Simulation summary

NaYbS2 (R-3m) / r2SCAN+D4 / formation energy -1.92 eV/atom
Mo2 S3 (P2_1/m, No. 11) / vdW-DF-cx / formation energy -0.82 eV/atom; vs expt.: formation enthalpy -98 kcal/mol (298 K)
Fe2MnGa (Fm-3m) / vdW-DF2 (remark: in its own antiferromagnetic order) / net magnetization 0.00 μB per atom
TiBr4 (Pa-3) / B3LYP (remark: it relaxed far from the starting structure) / theoretical direct gap E_g^dir 4.54 eV
LiZnPO4 (Cc) / RPBE / mean atomic volume 13.1 Å^3/atom; vs expt.: volume 12.02 Å³/atom (diffraction)
La1 Te3 (Cmcm, No. 63) / r²SCAN / P-wave velocity 2.97 km/s / transverse speed of sound 1.69 km/s / θ_Debye 158 K; vs expt.: Debye temperature 180 K (from the low-temperature heat capacity, on a single crystal)
BaMn2P2 (I4/mmm) / MS2 / lattice parameter a 3.981 Å / cell length c 13.021 Å; vs expt.: a = 4.037, c = 13.061 Å
scheelite SrWO4 (I41/a) / RPBE / static ε_r 10.7; vs expt.: static permittivity 8.6 (powder, microwave permittivity measurement)
rock salt NaI / rVV10 / incompressibility 18 GPa; vs expt.: bulk modulus 15.1 GPa (rocksalt, 293 K)
tetragonal Ni3P / vdW-DF-cx / spin magnetic moment μ_S on the nickel atom 0.00 Bohr magnetons
Bi1 Mg2 O6 V1 (Pnma, No. 62) / GGA-PBE / theoretical direct gap E_g^dir 3.30 eV
Bi2 Pb1 S4 (Pnma, No. 62) / BEEF-vdW (remark: it relaxed far from the starting structure) / incompressibility 30 GPa; vs expt.: bulk modulus 43.9 GPa (galenobismutite, single crystal, single-crystal X-ray diffraction)